| Crystal | Symmetry | Case | measured | Functional | Remark | V/N [Å³ per atom] |
|---|---|---|---|---|---|---|
| Ga2Al3N3As2 | Cm, no. 8 | - | - | LDA | - | 14.2 |
| La4YLuO9 | Cm | +0.5% biaxial strain in the (100) plane | - | MACE-MPA-0 (machine-learned potential) | - | 15.7 |
| HgZnSTe | P3m1 | at 1.5 GPa | - | SevenNet-0 (machine-learned potential) | - | 27.2 |
| AlTaO4 | P-4m2 | - | AlTaO4 (C2/m): volume 11.73 Å³/atom (diffraction) | r2SCAN | - | 9.8 |
| CuPt | P4/mmm, no. 123 | at 12 GPa | - | MEAM (force field) | - | 12.7 |
| Na6SbBi | P-6m2 | - | - | PW91 | - | 31.0 |
| Fe6AlBiN2 | Fm-3m | - | - | PBE | - | 11.9 |
| Ga3As2P | P3m1, no. 156 | - | - | PBEsol | - | 21.8 |
| AlGa3Sb4 | P3m1, no. 156 | - | - | PET-MAD-S 1.6 (machine-learned potential) | - | 29.1 |
| SiIn | I-4m2, no. 119 | - | - | PET-OMAD-S (machine-learned potential) | - | 20.7 |
| Sn5Ge11 | P3m1, no. 156 | at 1 GPa | - | revPBE+D3(BJ) | - | 25.9 |
| AlPb2NbO6 | Amm2 | Amm2 order with 67% unlike pairs | - | r2SCAN | - | 12.3 |
| AlInSc2N4 | P2/m, no. 10 | - | - | PBE | - | 11.2 |
| SnZrSe4 | P-4m2, no. 115 | at 4 GPa | - | LDA | - | 22.8 |
| SnO2 | P42/nmc | - | SnO2 (P42/mnm): volume 11.97 Å³/atom (diffraction) | PBE | - | 11.8 |
| SrSbP | P4/nmm, no. 129 | - | - | PBEsol | - | 28.1 |
| NaLiO | P4/nmm, no. 129 | -0.8% biaxial strain in the (001) plane | - | PBEsol | - | 10.0 |
| CuAu-ordered AlGaAs2 | P-4m2, no. 115 | - | - | rSCAN | - | 22.8 |
| Ga2LiAs2 | Cmmm, no. 65 | - | - | PET-OMAD-S (machine-learned potential) | - | 18.2 |
| LiNbO3-type FeInO3 | - | +2% biaxial strain in the (11-20) plane | unstrained FeInO3 (P63/mmc): volume 11.67 Å³/atom (296 K, diffraction) | PBEsol | not the ground state; doubtful | 10.9 |
| RuLiN | P63mc, no. 186 | +2.4% biaxial strain in the (0001) plane | - | PBEsol | - | 12.7 |
| SnMg4SiO8 | P2/m, no. 10 | at 3 GPa | - | SevenNet-0 (machine-learned potential) | - | 10.0 |
| NbTaC2 | R-3m, no. 166 | - | - | PBEsol | - | 11.0 |
| PbSi4C4Sn | R3m, no. 160 | - | - | rev-vdW-DF2 | - | 14.2 |